DFT results

We ran DFT-LDA on Na₂Au₂TeSe [P4mm] (under 1 GPa) and found that its volume is 22 Å³/atom.

We ran SevenNet-l3i5 (machine-learned potential) on Si [P6₃/mmc] and found that its volume is 14 Å³/atom. Measurements on Si (Fd-3m) find a volume of 20.02 Å³/atom (diffraction).